Compound  Space group  System  Method  Remark  Volume [Å³/atom]  measured
corundum-type V₂O₃  -  under biaxial strain of +0.5% in the (112̄0) plane  r2SCAN  -  10.1  unstrained V2O3 (R-3c): volume = 9.91 Å³/atom (diffraction)
Pb₅SnS₅Se  Pm  -2% [100] uniaxial strain  PBEsol  -  25.5  -
MgAg2MnO4  P2/m  -  PBEsol  -  11.6  -
Ca4Ti3O10  I4/mmm  at 5 GPa  rigid-ion Morse (force field)  -  11.5  -
TiCrAs₂  Pmc2₁  -  PET-OMat-S (machine-learned potential)  -  16.9  -
Zr2CdAl  P4/mmm  -  SevenNet-l3i5 (machine-learned potential)  -  20.5  -
TiTaCo  Fmmm  -  PBEsol  -  14.6  -
ScRe₅  C2/m  -  MACE-MPA-0 (machine-learned potential)  -  15.5  -
TiZrVTe₆  Cm  under biaxial strain of +1.6% in the (001) plane  rVV10  -  29.4  -
TiNb₂C₂  P4/mbm  -  PBEsol  -  11.3  -
TaMo₃SSe₇  Pm  -  GFN1-xTB (tight binding)  doubtful: it relaxed to a cell whose proportions differ from the given one's by over 8%  19.2  -
CoTeBr  P2₁/m  -  rev-vdW-DF2  -  22.7  -
Zn₂PtO₄  Imma  ordered Imma structure with 46% unlike-atom pairs  PBEsol  -  11.4  -
HfSn₃O₈  Cmmm  under biaxial strain of -0.75% in the (100) plane  MACE-MPA-0+D3(BJ) (machine-learned potential)  -  12.3  -
Sr4AuZn3  Pmm2  -1% biaxial strain in the (001) plane  r2SCAN  -  30.6  -
NaLaTl₂I₆  R3  -  vdW-DF-C09  doubtful: it relaxed to a cell whose proportions differ from the given one's by over 8%  41.3  -
ZrIrCo  Imma  under biaxial strain of -1.5% in the (010) plane  PET-OMat-S (machine-learned potential)  -  15.1  -
ZrGe₂  P6₂22  -  PET-OMAD-S (machine-learned potential)  -  17.7  ZrGe2 (Cmcm): volume = 17.78 Å³/atom (diffraction)
K₆AsBi  P6̄m2  under biaxial strain of -0.5% in the (101̄0) plane  HSE06  -  41.4  -
UPd4Al  F-43m  -  rVV10  -  17.9  -
ordered Sn₀.₅Si₀.₁₂₅Ge₀.₃₇₅  R3m  +1.5% [0001] uniaxial strain  r2SCAN  -  28.7  -
LiSr₂AuO₄  P4/mmm  under biaxial strain of +2% in the (001) plane  SevenNet-0 (machine-learned potential)  -  14.9  -
ordered LaIr₂Ge₀.₅Sn₁.₅  P4̄m2  -  r2SCAN  -  21.3  -
ordered SnS₀.₁Se₀.₁Te₀.₈  C2/m  -  PET-OMat-S (machine-learned potential)  -  31.7  -